Computed values

MACE-MPA-0 (machine-learned potential) run on Mn₂Pd₄InAs (manganese palladium indium arsenide) in R3̄m, No. 166 finished: lowest zone-center optical phonon frequency (negative if imaginary) = 58.17 cm-1
HISS run on intermetallic HfFe₂Al in Fm3̄m, No. 225, ε_[110] = +2%, uniaxial finished: calculated energy band gap = 0.00 eV
SCAN+rVV10 run on Fe5Pt2PdNi2 in P4/mmm, +2.4% biaxial strain in the (100) plane finished: density of states within about 0.2 eV of the Fermi energy = 0.643 states/eV per atom, degree of spin polarisation around EF = -54.89 %, highest spin moment of any atom = 3.175 μ_B
HSE06 run on ScIn₃AlN₅ (scandium indium aluminum nitride) in R3m, No. 160 finished: E_f = -0.52 eV atom⁻¹
r²SCAN run on intermetallic RhCoNi₂Cu₂ in Cm, No. 8 finished: density of states within about 0.2 eV of the Fermi energy = 0.837 states/eV per atom, degree of spin polarisation around EF = -57.19 %, highest spin moment of any atom = 2.050 μ_B
PET-OMat-S (machine-learned potential) run on Ca₂GaSe₄ (calcium gallium selenide) in P2₁/c, No. 14 (remark: without LO-TO splitting) finished: maximum zone-center phonon frequency (no LO-TO splitting) = 271 cm-1
GGA-PBEsol run on intermetallic AgFeIr₂ in Fm3̄m, No. 225 (remark: doubtful: the cell is unstable against strain in DFT) finished: second-order elastic constant C11 = 232.1 GPa, second-order elastic constant C12 = 258.4 GPa, second-order elastic constant C44 = 121.2 GPa
GGA-PBEsol run on intermetallic Sr₃Ga in P4/mmm, No. 123 finished: lowest zone-center optical phonon frequency (negative if imaginary) = 52.92 cm-1
LAK run on Ba₂AlNbO₆ (barium aluminum niobium oxide) in Fm3̄m, No. 225 (remark: doubtful) finished: electron effective mass = 1.12 m_0
HSE06 run on FeIr8 in I4/mmm, +3% biaxial strain in the (001) plane finished: calculated energy band gap = 0.00 eV
mTASK run on V3Co in Pm-3n, +2% biaxial strain in the (110) plane (remark: doubtful: the run may have ended in a false, metastable or unconverged electronic or spin state) finished: density of states within about 0.2 eV of the Fermi energy = 0.607 states/eV per atom
v2-sregTM run on Ba3Au2Zn2P4 in P-3m1, at 4 GPa finished: calculated energy band gap = 0.00 eV
r²SCAN run on TaP (tantalum phosphide) in P6₃mc, No. 186 finished: theoretical density = 8.984 g/cm^3, average nearest-neighbor distance = 2.404 Å, lattice constant a = 3.457 Å, c = 7.567 Å, average P-site bond length (4 nearest neighbors) = 2.421 Å; vs experimental value: TaP (tetragonal, I41md): density 11.15 g/cm³ (theoretical density)
MS-B86bl run on intermetallic Ir₅Al in P4/mmm, No. 123, at the lattice parameters of Au₅Al finished: density of states within about 0.2 eV of the Fermi energy = 1.300 states/eV per atom
rMS-RPBEl run on Al₆Ba₄O₁₂Te in I4̄3m, No. 217, at the lattice parameters of Sr₄Al₆O₁₂Te (remark: doubtful) finished: reciprocal of the direction-averaged inverse hole effective mass = 2.357 m_0
r²SCAN run on KCoF₃ (potassium cobalt fluoride) in P4/mmm, No. 123 finished: E_f = -2.56 eV atom⁻¹
GLLB-SC run on SrPb₂Te₃ (strontium lead telluride) in P3̄m1, No. 164 finished: reciprocal of the direction-averaged inverse hole effective mass = 0.318 m_0
r2SCAN+D3(BJ) run on C₆H₄BCl₃N₂Se in C2/m, No. 12, at 3 GPa finished: lattice constant a = 14.75 Å, unit cell dimension b = 6.611 Å, c = 9.658 Å, theoretical density = 2.401 g/cm^3, average nearest-neighbor distance = 1.341 Å, shortest bond length from C to its first coordination sphere = 1.074 Å; vs experimental value: C6H4BCl3N2Se (C2/m): a = 15.302, b = 7.259, c = 10.037 Å (single crystal, single-crystal X-ray diffraction, on the paper's own axes)
r²SCAN run on VNiAs (vanadium nickel arsenide) in Pnma, No. 62, ε_[100] = +3%, uniaxial finished: lattice constant a = 6.346 Å, unit cell dimension b = 3.469 Å, c = 7.087 Å, theoretical density = 7.857 g/cm^3, average nearest-neighbor distance = 2.363 Å, shortest bond length from As to its first coordination sphere = 2.277 Å
DD-RSH-CAM run on β-V₂Zn₂O₇ finished: calculated direct band gap = 5.628 eV
r²SCAN run on intermetallic W₂MnPtNi₂ in P4mm, No. 99, under biaxial strain of +1.6% in the (100) plane finished: total magnetic moment per atom = 0.00 μB/atom
rev-vdW-DF2 run on ZrS₃ (zirconium sulfide) in Cmcm, No. 63, ε_[001] = +0.5%, uniaxial finished: volume = 21.1 A^3/atom
r2SCAN+rVV10 run on Sn4Se3SC4N4F4 in Pm, -0.75% biaxial strain in the (001) plane finished: volume = 20.1 A^3/atom
HSE06 run on intermetallic U₂Pt₂In in P4/mbm, No. 127 (remark: not the ground state) finished: density of states within about 0.2 eV of the Fermi energy = 0.557 states/eV per atom, degree of spin polarisation around EF = 0.90 %, highest spin moment of any atom = 1.992 μ_B
GGA-PBEsol run on intermetallic NbMnIn in P6₃/mmc, No. 194 finished: theoretical density = 8.758 g/cm^3, average nearest-neighbor distance = 2.677 Å, lattice constant a = 4.585 Å, c = 5.470 Å, average In-site bond length (11 nearest neighbors) = 2.845 Å
PBEsol+SOC run on Sr₃RuFe₂O₉ (strontium ruthenium iron oxide) in P4/mmm, No. 123 finished: density of states within about 0.4 eV of the Fermi energy = 0.409 states/eV per atom, highest spin moment of any atom = 2.857 μ_B, maximum absolute m_orb over all atomic sites = 0.025 μ_B
r²SCAN run on Y3InN2 in P63/mmc, at 16 GPa finished: density of states within about 0.4 eV of the Fermi energy = 0.319 states/eV per atom
GGA-PBEsol run on intermetallic Pd₃Al in Pm3̄m, No. 221, at the lattice parameters of Pd₃Sn finished: bulk modulus B0 = 113 GPa
GGA-PBEsol run on intermetallic Y₈Pd in P6̄2m, No. 189, under biaxial strain of -1.6% in the (0001) plane finished: calculated energy band gap = 0.00 eV
PET-OMat-S (machine-learned potential) run on intermetallic Nb₁₀Mo in C2/m, No. 12, at 6 GPa finished: volume = 17.5 A^3/atom
MACE-MPA-0 (machine-learned potential) run on intermetallic Nb₆MoPd in I4/mmm, No. 139 finished: second-order elastic constant C44 = 38.71 GPa, ν_VRH = 0.391, polycrystalline P-wave velocity = 5.501 km s⁻¹, transverse sound velocity vt of the polycrystalline aggregate = 2.326 km s⁻¹, Debye temperature from elastic constants = 302.1 K
PBEsol+DMFT run on MnSn₂TaO₈ (manganese tin tantalum oxide) in Cmm2, No. 35 finished: long-time d-shell moment in the paramagnet (maximum over sites) = 3.893 μ_B, largest instantaneous d-shell magnetic moment = 3.967 μ_B